compound	space group	system	measured	method	remark	result
Li3As	P63/mmc	-	a = 4.4, c = 7.83 Å (DO18), density = 2.42 g/cm³ (Na3As type)	DFT-PBEsol	-	length of lattice vector a 4.357 angstrom; unit-cell parameter c 7.778 angstrom; mass per unit volume 2.486 g/cc; average nearest-neighbor distance 2.545 angstrom; shortest interatomic contact 2.516 angstrom
rhombohedral Tl2ZrBr6	R-3	two-dimensional structure, 3-layer	-	DFT-HSE06	-	computed minimum direct band gap 3.700 eV
tetragonal YIr4Ge6	I-42m	(001) face, 8.9 Å thick	-	DFT-r2SCAN	-	γ_surf 1.3 J/m2
tetragonal Np2Pt2In	P4/mbm	(100) face, 11.4 Å thick	-	DFT (LDA)	-	net spin moment 1.5 μB/atom
Hf2Au8Zn	Immm	(001) surface, 19.0 Å film	-	DFT-r2SCAN	-	average nearest-neighbor distance 2.705 angstrom; slab thickness between the outermost nuclei 17.26 angstrom; shortest interatomic contact 2.532 angstrom
monoclinic TaWS3Se	Cm	two-dimensional structure, 3-layer	-	HSE06+D3(BJ)	doubtful	workfunction 6.1 eV
trigonal Zr2SnPtS8	P-3m1	point defect Rh_{Pt}, site fraction 1/4	-	r2SCAN+rVV10	-	length of lattice vector a 3.634 angstrom; unit-cell parameter c 22.60 angstrom; average of the 6 shortest interatomic distances from the doping site 2.390 angstrom; change in cell volume per atom -0.972 %
trigonal Nb4WC2N3	P3m1	-	-	DFT-HSE06	-	ΔE_f -0.7 eV atom⁻¹
chalcopyrite CuAlSe2	I-42d	point defect Nb_{Cu}, site fraction 1/10	-	DFT-r2SCAN	-	net spin magnetization integrated over the cell 4 μB; largest on-site spin moment 2.226 μB
monoclinic Sc3SiSe2	C2/c	-	-	DFT-r2SCAN	-	length of lattice vector a 6.745 angstrom; lattice constant b 11.59 angstrom; unit-cell parameter c 6.685 angstrom; mass per unit volume 4.334 g/cc; average nearest-neighbor distance 2.693 angstrom; interaxial angle β in the conventional cell 109.7 deg
trigonal V2Ru	P-3m1	(10-10) face, 10.9 Å thick	-	DFT-PBEsol	-	workfunction 4.3 eV
tetragonal HfPd2In	P4/mmm	point defect V_{Hf}^×, 32-atom simulation cell, with respect to the elemental phases	-	DFT-HSE06	doubtful: it includes the strain energy of another functional's geometry	formation energy 2.9 eV
trigonal Hf3Zr3NiBi2	P31m	point defect V_{Zr}^×, 27 atoms per supercell	-	DFT-HSE06	-	DOS within ~0.4 eV of E_F 0.587 states/eV per atom
orthorhombic Ti7WSn2C4P2	Aem2	long dopant–dopant distance	-	PET-OMAD-S (machine-learned potential)	-	E(pair) − E(isolated defects) 0.047 eV
cubic BeZn3Te4	P-43m	point defect Se_{Te}, site fraction 1/16	-	DFT-r2SCAN	-	length of lattice vector a 5.972 angstrom; average of the 4 shortest interatomic distances from the doping site 2.448 angstrom; change in cell volume per atom -1.407 %
wurtzite CdSe	P63mc	-	C44 = 13.2 GPa (at room temperature, on a single crystal), Poisson's ratio = 0.37, longitudinal speed of sound = 3.86 km/s (300 K), transverse speed of sound = 1.54 km/s (single crystal, 300 K, piezoelectrically active shear mode), Debye temperature = 181 K	Stillinger-Weber (force field)	-	elastic constant C44 28.93 GPa; Voigt-Reuss-Hill Poisson ratio ν_VRH 0.255; longitudinal wave speed c_L in a polycrystal 4.073 km s⁻¹; polycrystalline shear wave velocity 2.335 km s⁻¹; elastic Debye temperature θ_D 255.3 K